Calculated properties

Within DFT (PBEsol), LiH2N in Fddd is found to have a volume of 7.7 Å³/atom. Experimentally, LiH2N (I-4) has a volume of 8.15 Å³/atom (diffraction).
Within SevenNet-0 (machine-learned potential), the titanium niobium carbide Ti2NbC3 in Immm is found to have a volume of 10.6 Å³/atom.
CdHgSSe in R3m was studied in PET-OMat-S+D3(BJ) (machine-learned potential), where its volume equals 27.3 Å³/atom.
body-centered cubic molybdenum was studied in DFT (r2SCAN), where its volume equals 15.6 Å³/atom. Experimentally, it has a volume of 15.57 Å³/atom (diffraction).